[r²SCAN+rVV10] ScSbSe2Te (R3m, no. 160): calculated lowest direct bandgap = 1.278 eV
[HSE06@PBE] Ga8Se5S3 (Cm): calculated lowest direct bandgap = 1.795 eV
[r²SCAN+rVV10] WMoS4 (Pm, no. 6), free-standing 2D crystal, number of layers: 1: calculated lowest direct bandgap = 1.920 eV; vs expt.: bulk WMoS4 (alloy, P63/mmc): smallest direct gap 1.92 eV (80 K, reflectance)
[HSEsol] β-zirconium chloronitride, free-standing 2D crystal, 3L: calculated lowest direct bandgap = 3.203 eV; vs expt.: bulk ZrNCl (R-3m): smallest direct gap 3.4 eV (at an unstated temperature, by optical absorption)
[HSE06@PBE] Ga5AlN6 (P31m, no. 157): calculated lowest direct bandgap = 3.565 eV
[HSEsol] t-hafnium dioxide(100) slab, thickness t = 9.0 Å: calculated lowest direct bandgap = 4.671 eV; vs expt.: bulk HfO2 (monoclinic, P21/c): smallest direct gap 5.61 eV (powder, 300 K, diffuse reflectance)
[PBE0@PBE] chalcopyrite-type ZGP(110) slab, thickness t = 7.7 Å: calculated lowest direct bandgap = 2.461 eV; vs expt.: bulk ZnGeP2 (chalcopyrite, I-42d): smallest direct gap 2.37 eV (300 K, A transition, pseudodirect material)
[HSE06@PBE] GeSiN2O(010) slab (Cc, no. 9), thickness t = 5.6 Å: calculated lowest direct bandgap = 3.492 eV
[DFT-LDA] 4H-gallium(II) selenide, free-standing 2D crystal, 4L: calculated lowest direct bandgap = 1.081 eV; vs expt.: GaSe (P63mc): band gap 3.0 eV (film, 2 layers, 77 K, scanning tunnelling spectroscopy)
[r2SCAN meta-GGA] beta-moly disilicide (P6_222, no. 180): calculated lowest direct bandgap = 0.694 eV
[GGA-PBE] Sr2ZrTiO6 (I4/m), (100) surface, 5.7 Å film: calculated lowest direct bandgap = 3.520 eV
[rev-vdW-DF2] tetragonal GeS2 (I-42d): calculated lowest direct bandgap = 2.571 eV
[GGA-PBEsol] Sb2AsS2(110) slab (C2/m, no. 12), thickness t = 3.7 Å (remark: doubtful: the gap is so narrow that the bands may be crossed or inverted): calculated lowest direct bandgap = 0.181 eV
[GGA-PBE] orthorhombic bismuth triselenide(001) slab (Pnma, no. 62), thickness t = 5.7 Å: calculated lowest direct bandgap = 0.955 eV; vs expt.: bulk Bi2Se3 (tetradymite type, R-3m): band gap 0.28 eV
[HSE06@PBE] Sb2Se2Te (R3m), sheet, 3 layers: calculated lowest direct bandgap = 0.313 eV
[r²SCAN+rVV10] Mo2S3Se (P21/m), sheet, 2 layers: calculated lowest direct bandgap = 1.707 eV
[HSE06 hybrid DFT] Sc2InN3, (001) surface slab, approx. thickness: 10 Å, orientation: {110} (parent cubic basis), substitution: Al for outermost Sc: calculated lowest direct bandgap = 0.975 eV
[HSE03] InGaSb2 (P3m1), (11-20) surface, 8.9 Å film: calculated lowest direct bandgap = 1.606 eV; vs expt.: bulk Ga0.5In0.5Sb (alloy, F-43m): band gap 0.34 eV
[HSE06@PBE] GaAlN2(110) slab (P4/mmm, no. 123), thickness t = 4.1 Å: calculated lowest direct bandgap = 3.053 eV
[HSEsol] zinc tin diarsenide(11-20) slab (P3m1, no. 156), thickness t = 6.3 Å: calculated lowest direct bandgap = 0.947 eV; vs expt.: bulk ZnSnAs2 (I-42d): band gap 0.67 eV
[r²SCAN+D4] Ga3AlN4 (C2/m): calculated lowest direct bandgap = 2.277 eV; vs expt.: Ga3AlN4 (alloy, P63mc): band gap 3.95 eV (film, 106 nm, 300 K, spectroscopic ellipsometry)
[SCAN] Li2ScBiS4(010) slab (C2/m, no. 12), thickness t = 7.6 Å: calculated lowest direct bandgap = 2.605 eV
[r2SCAN meta-GGA] In2PAs (R3m), (11-20) surface, 4.3 Å film: calculated lowest direct bandgap = 1.998 eV
[r²SCAN+D3(BJ)] SnGeS2Se2 (Pm, no. 6): calculated lowest direct bandgap = 0.718 eV